DFT results

* Ga2O3 (Pbcn): DFT (r2SCAN) Raman shift Δν̃ of the most intense peak 619 cm^-1, percent of the area under the Raman spectrum due to the strongest band 15, Raman efficiency of the strongest peak 8.4 ×10⁻⁹ per cm per sr, total Raman efficiency S_tot 56 ×10⁻⁹ per cm per sr, average electronic contribution to the dielectric constant 4.21; vs measured: Ga2O3 (C2/m): electronic permittivity = 3.7 (from n squared)
* huntite-type erbium aluminium borate: DFT (r2SCAN) Raman shift Δν̃ of the most intense peak 1023 cm^-1, percent of the area under the Raman spectrum due to the strongest band 29, Raman efficiency of the strongest peak 11 ×10⁻⁹ per cm per sr, total Raman efficiency S_tot 38 ×10⁻⁹ per cm per sr, average electronic contribution to the dielectric constant 3.07
* O12 S3 Ti1 Zn1 (R3c): DFT (r2SCAN) Raman shift Δν̃ of the most intense peak 1235 cm^-1, percent of the area under the Raman spectrum due to the strongest band 19, Raman efficiency of the strongest peak 230 ×10⁻⁹ per cm per sr, total Raman efficiency S_tot 1200 ×10⁻⁹ per cm per sr, average electronic contribution to the dielectric constant 3.16
* InGa2N3 (Cmc21): DFT (r2SCAN) Raman shift Δν̃ of the most intense peak 557 cm^-1, percent of the area under the Raman spectrum due to the strongest band 29, Raman efficiency of the strongest peak 180 ×10⁻⁹ per cm per sr, total Raman efficiency S_tot 620 ×10⁻⁹ per cm per sr, average electronic contribution to the dielectric constant 6.14; vs measured: InGa2N3 (alloy, P63mc): electronic permittivity = 5.48 (film, NIR-UV spectroscopic ellipsometry)